Simulation summary

| compound | symmetry | system | experiment | theory | result |
|---|---|---|---|---|---|
| ZrGa2-type TiAl$_{2}$ | - | - | a = 3.959, b = 12.094, c = 4.032 Å (diffraction, on the paper's own axes); TiAl2 (I41/amd): density 3.512 g/cm³ (X-ray density) | DFT-LDA | a 3.871 Å; cell parameter along the b axis 11.97 Å; c 3.933 Å; calculated density 3.713 g cm⁻³; mean NN distance 2.688 Å |
| Ga2TeSe | P3m1 | -1.6% biaxial strain in the (0001) plane | - | r2SCAN+D3(BJ) | a 3.857 Å; c 33.18 Å; calculated density 5.375 g cm⁻³; mean NN distance 2.485 Å; shortest Ga–X distance (X in the first shell) 2.413 Å; first-shell Ga bond distance (max.) 2.607 Å |
| Zr4CAs4 | I4/mmm | at 1 GPa | - | DFT (PBEsol) | a 4.627 Å; c 21.41 Å; calculated density 4.901 g cm⁻³; mean NN distance 2.495 Å; shortest As–X distance (X in the first shell) 2.580 Å; first-shell As bond distance (max.) 2.822 Å |
| GaAlBN$_{3}$ | P3m1, #156 | 12 GPa | - | r2SCAN meta-GGA | a 2.916 Å; c 7.200 Å; calculated density 4.682 g cm⁻³; mean NN distance 1.709 Å; shortest B–X distance (X in the first shell) 1.499 Å; first-shell B bond distance (max.) 1.499 Å |
| Zr$_{2}$NbV$_{2}$Re | C2/m, #12 | (010) biaxial strain, ε = +1.5% | - | DFT (PBEsol) | a 9.097 Å; cell parameter along the b axis 5.177 Å; c 5.332 Å; calculated density 9.005 g cm⁻³; mean NN distance 2.761 Å; shortest Re–X distance (X in the first shell) 2.617 Å |
| SbGaSe$_{2}$Te | R3m, #160 | - | - | PBE+D3(BJ) | a 4.000 Å; c 27.76 Å; calculated density 6.176 g cm⁻³; mean NN distance 2.763 Å |
| Ti$_{4}$CN$_{3}$ | Cmmm, #65 | - | - | DFT (PBE) | a 6.041 Å; cell parameter along the b axis 8.539 Å; c 3.014 Å; calculated density 5.244 g cm⁻³; mean NN distance 2.125 Å; shortest C–X distance (X in the first shell) 2.113 Å |
| ordered Hf$_{0.25}$Ti$_{0.75}$Si$_{2}$ | C222, #21 | - | - | DFT (PBE) | a 4.871 Å; cell parameter along the b axis 8.664 Å; c 8.371 Å; calculated density 5.140 g cm⁻³; mean NN distance 2.569 Å |
| ordered GaTe$_{0.25}$Se$_{0.75}$ | P3m1, #156 | -2.25% [1$\bar{1}$00] uniaxial strain | - | PBE+D3(BJ) | a 3.799 Å; c 32.31 Å; calculated density 5.216 g cm⁻³; mean NN distance 2.482 Å; shortest Ga–X distance (X in the first shell) 2.442 Å; first-shell Ga bond distance (max.) 2.617 Å |
| α-SnO | P4/nmm | -1.5% biaxial strain in the (001) plane | unstrained SnO (romarchite, P4/nmm): a = 3.79, c = 4.83 Å; unstrained SnO (tetragonal, P4/nmm): density 6.446 g/cm³ (273 K) | rev-vdW-DF2 | a 3.788 Å; c 4.906 Å; calculated density 6.356 g cm⁻³; mean NN distance 2.231 Å; shortest Sn–X distance (X in the first shell) 2.231 Å; first-shell Sn bond distance (max.) 2.231 Å |
| Sc$_{2}$GaN$_{3}$ | P$\bar{3}$m1, #164 | (0001) biaxial strain, ε = +2.4% | - | r2SCAN meta-GGA | a 3.211 Å; c 7.461 Å; calculated density 5.026 g cm⁻³; mean NN distance 2.221 Å; shortest Sc–X distance (X in the first shell) 2.241 Å; first-shell Sc bond distance (max.) 2.263 Å |
| Cd$_{2}$MgS$_{3}$ | P3m1, #156 | (0001) biaxial strain, ε = +1.2% | - | DFT (PBEsol) | a 4.136 Å; c 9.869 Å; calculated density 3.923 g cm⁻³; mean NN distance 2.494 Å; shortest Cd–X distance (X in the first shell) 2.528 Å; first-shell Cd bond distance (max.) 2.534 Å |
| HfTiSi$_{2}$O$_{8}$ | Pm, #6 | (001) biaxial strain, ε = -2% | - | DFT (PBE) | a 4.361 Å; cell parameter along the b axis 2.859 Å; c 9.266 Å; calculated density 5.902 g cm⁻³; mean NN distance 1.853 Å; shortest Ti–X distance (X in the first shell) 1.905 Å |
| Sr$_{4}$BiNbO$_{8}$ | C2/m, #12 | - | - | DFT (PBE) | a 13.51 Å; cell parameter along the b axis 4.345 Å; c 8.449 Å; calculated density 5.532 g cm⁻³; mean NN distance 2.190 Å; β (conventional cell) 109.1 deg |
| Sn5Si3 | P-43m | - | - | DFT (PBE) | a 6.213 Å; calculated density 4.694 g cm⁻³; mean NN distance 2.674 Å |
| AlB5N6 | Amm2 | at 4 GPa | - | rev-vdW-DF2 | a 5.945 Å; cell parameter along the b axis 2.584 Å; c 13.73 Å; calculated density 2.599 g cm⁻³; mean NN distance 1.472 Å; shortest B–X distance (X in the first shell) 1.373 Å |
| Hf$_{2}$ZrSi$_{3}$N$_{8}$ | P1, #1 | (010) biaxial strain, ε = +2% | - | DFT (PBEsol) | a 5.837 Å; cell parameter along the b axis 5.689 Å; c 5.866 Å; calculated density 6.467 g cm⁻³; mean NN distance 1.808 Å; shortest Zr–X distance (X in the first shell) 1.968 Å |
| β-tin | - | - | a = 5.82, c = 3.17 Å (white, tetragonal), density 7.31 g/cm³ (white tin (tetragonal)) | DFT (PBE) | a 5.932 Å; c 3.227 Å; calculated density 6.944 g cm⁻³; mean NN distance 3.074 Å; shortest distance between tin and a neighbouring atom 3.074 Å |
| ordered In$_{0.5}$Al$_{0.5}$Sb | R3m, #160 | - | - | DFT (PBE) | a 4.545 Å; c 22.28 Å; calculated density 4.815 g cm⁻³; mean NN distance 2.740 Å; shortest Al–X distance (X in the first shell) 2.692 Å; first-shell Al bond distance (max.) 2.751 Å |
| ordered Ta$_{0.5}$Nb$_{0.5}$N | P$\bar{6}$m2, #187 | (0001) biaxial strain, ε = +2% | - | DFT (PBE) | a 3.032 Å; c 5.534 Å; calculated density 11.37 g cm⁻³; mean NN distance 2.230 Å; shortest Ta–X distance (X in the first shell) 2.228 Å; first-shell Ta bond distance (max.) 2.228 Å |
| FePtPd$_{2}$ | Fm$\bar{3}$m, #225 | - | - | DFT (PBEsol) | a 6.120 Å; calculated density 13.44 g cm⁻³; mean NN distance 2.650 Å; shortest Fe–X distance (X in the first shell) 2.650 Å; first-shell Fe bond distance (max.) 2.650 Å |
| cubic perovskite STO | - | (111) biaxial strain, ε = -1.5% | unstrained SrTiO3 (Pm-3m): density 5.11 g/cm³ (theoretical full density); unstrained SrTiO3 (cubic perovskite, Pm-3m): a = 3.904 Å | r2SCAN meta-GGA | a 3.881 Å; calculated density 5.216 g cm⁻³; mean NN distance 2.096 Å; shortest Sr–X distance (X in the first shell) 2.721 Å; first-shell Sr bond distance (max.) 2.767 Å; ε$_{⊥}$ (normal to the (111) plane) 0.958 % |
| V$_{2}$OsB$_{2}$ | P4/mnc, #128 | - | - | DFT (PBE) | a 5.695 Å; c 6.321 Å |
| LaMnP | P6$_{3}$/mmc, #194 | - | - | DFT (PBE) | a 4.143 Å; c 25.11 Å |